DFT results

r2SCAN meta-GGA gives CsCl-type BeCo (remark: the magnetic order is undecided) a maximum local magnetic moment of 0.51 Bohr magnetons, a magnetisation μ0M of 0.31 T, an absolute spin polarisation at the Fermi level of 64 % and an energy gain of the FM state over the most stable alternative spin configuration of 3.1 meV per magnetic atom.

r²SCAN+rVV10 gives MnBi2Se4 [C2/m] a maximum local magnetic moment of 4.38 Bohr magnetons, a magnetisation μ0M of 0.00 T and an energy gain of the FM state over the most stable alternative spin configuration of -14 meV per magnetic atom. In experiments on MnBi2Se4 (C2/m), the ordered moment is 3.45 μB (single crystal, for Mn, 4.2 K, single-crystal neutron diffraction).

r2SCAN meta-GGA gives PdNi4 [Immm] a maximum local magnetic moment of 0.87 Bohr magnetons, a magnetisation μ0M of 0.69 T, an absolute spin polarisation at the Fermi level of 77 % and an energy gain of the FM state over the most stable alternative spin configuration of 26 meV per magnetic atom.

r2SCAN meta-GGA gives Zn7Fe [Fm-3m] a maximum local magnetic moment of 2.73 Bohr magnetons, a magnetisation μ0M of 0.27 T, an absolute spin polarisation at the Fermi level of 1 % and an energy gain of the FM state over the most stable alternative spin configuration of 13 meV per magnetic atom.

HSEsol gives Nb7CoBa8O28 [Cm] (remark: the magnetic order is undecided) a maximum local magnetic moment of 2.35 Bohr magnetons and a magnetisation μ0M of 0.05 T.

r2SCAN meta-GGA gives Sc3NiSi3 [Pnma] (remark: the magnetic order is undecided) a maximum local magnetic moment of 0.07 Bohr magnetons, a magnetisation μ0M of 0.03 T, an absolute spin polarisation at the Fermi level of 1 % and an energy gain of the FM state over the most stable alternative spin configuration of 1 meV per magnetic atom.

r2SCAN meta-GGA gives IrTiGe [Ima2] (remark: the magnetic order is undecided) a maximum local magnetic moment of 0.60 Bohr magnetons, a magnetisation μ0M of 0.13 T, an absolute spin polarisation at the Fermi level of 29 % and an energy gain of the FM state over the most stable alternative spin configuration of 3 meV per magnetic atom.

r2SCAN meta-GGA gives Na2Mn2C12O12·2H2O [P2_1/c] a maximum local magnetic moment of 4.21 Bohr magnetons, a magnetisation μ0M of 0.00 T and an energy gain of the FM state over the most stable alternative spin configuration of -4 meV per magnetic atom.

r²SCAN+U gives Li16Mn7TiTe8O48 [R3] a maximum local magnetic moment of 2.63 Bohr magnetons, a magnetisation μ0M of 0.32 T and an energy gain of the FM state over the most stable alternative spin configuration of 2 meV per magnetic atom.

r²SCAN+U predicts that In7ScCu16O32 [C2] has a maximum local magnetic moment of 0.63 Bohr magnetons, a magnetisation μ0M of 0.00 T and an energy gain of the FM state over the most stable alternative spin configuration of -8 meV per magnetic atom.

r2SCAN meta-GGA gives Ce3Al4Si6 [P-3m1] (remark: the magnetic order is undecided) a maximum local magnetic moment of 1.00 Bohr magnetons, a magnetisation μ0M of 0.13 T, an absolute spin polarisation at the Fermi level of 21 % and an energy gain of the FM state over the most stable alternative spin configuration of 1 meV per magnetic atom.

r2SCAN meta-GGA gives NaGdO2 [R-3m] a maximum local magnetic moment of 6.86 Bohr magnetons, a magnetisation μ0M of 0.00 T and an energy gain of the FM state over the most stable alternative spin configuration of -5 meV per magnetic atom.

r²SCAN+rVV10 gives NbIn17Se27 [P1] a maximum local magnetic moment of 0.45 Bohr magnetons, a magnetisation μ0M of 0.00 T, an absolute spin polarisation at the Fermi level of 0.00 % and an energy gain of the FM state over the most stable alternative spin configuration of -12 meV per magnetic atom.

r2SCAN meta-GGA gives ReRu5Ca24O36 [P-3] a maximum local magnetic moment of 1.20 Bohr magnetons, a magnetisation μ0M of 0.04 T and an energy gain of the FM state over the most stable alternative spin configuration of -29 meV per magnetic atom.

r2SCAN meta-GGA predicts that YPaRh2 [Fm-3m] has a maximum local magnetic moment of 0.30 Bohr magnetons, a magnetisation μ0M of 0.06 T and an absolute spin polarisation at the Fermi level of 27 %.

r2SCAN meta-GGA predicts that Gd5Pd2Sb [I4/mcm] has a maximum local magnetic moment of 7.37 Bohr magnetons, a magnetisation μ0M of 2.17 T, an absolute spin polarisation at the Fermi level of 43 % and an energy gain of the FM state over the most stable alternative spin configuration of 14 meV per magnetic atom.

r2SCAN meta-GGA predicts that FeMn2Ge3 [Cmmm] has a maximum local magnetic moment of 2.44 Bohr magnetons, a magnetisation μ0M of 0.81 T, an absolute spin polarisation at the Fermi level of 6 % and an energy gain of the FM state over the most stable alternative spin configuration of 8 meV per magnetic atom.

r²SCAN+rVV10 predicts that Hg8MnAs7P8 [Cm] (remark: the magnetic order is undecided) has a maximum local magnetic moment of 4.02 Bohr magnetons, a magnetisation μ0M of 0.10 T, an absolute spin polarisation at the Fermi level of 41 % and an energy gain of the FM state over the most stable alternative spin configuration of 0.0 meV per magnetic atom.

r2SCAN meta-GGA gives ThFe2Si2 [I4/mmm] a maximum local magnetic moment of 2.31 Bohr magnetons, a magnetisation μ0M of 0.00 T, an absolute spin polarisation at the Fermi level of 0.00 % and an energy gain of the FM state over the most stable alternative spin configuration of -43 meV per magnetic atom.

r²SCAN+U predicts that Ca3Fe12CrTi16O48 [P1] (remark: the magnetic order is undecided) has a maximum local magnetic moment of 3.44 Bohr magnetons, a magnetisation μ0M of 0.61 T and an energy gain of the FM state over the most stable alternative spin configuration of -2 meV per magnetic atom.

r²SCAN0 predicts that CrCa8Sr23O32 [P4/mmm] (remark: the magnetic order is undecided) has a maximum local magnetic moment of 3.38 Bohr magnetons and a magnetisation μ0M of 0.05 T.

r²SCAN+U+rVV10 gives TiFe2O5 [Cmcm] a maximum local magnetic moment of 3.90 Bohr magnetons, a magnetisation μ0M of 0.00 T and an energy gain of the FM state over the most stable alternative spin configuration of -118 meV per magnetic atom.

r2SCAN meta-GGA gives Ni5Ce2C3 [P4/mbm] (remark: the magnetic order is undecided) a maximum local magnetic moment of 0.82 Bohr magnetons, a magnetisation μ0M of 0.15 T, an absolute spin polarisation at the Fermi level of 65 % and an energy gain of the FM state over the most stable alternative spin configuration of 3 meV per magnetic atom.

r2SCAN meta-GGA gives Gd8InAl7O24 [P-1] a maximum local magnetic moment of 6.86 Bohr magnetons, a magnetisation μ0M of 0.00 T and an energy gain of the FM state over the most stable alternative spin configuration of -2 meV per magnetic atom.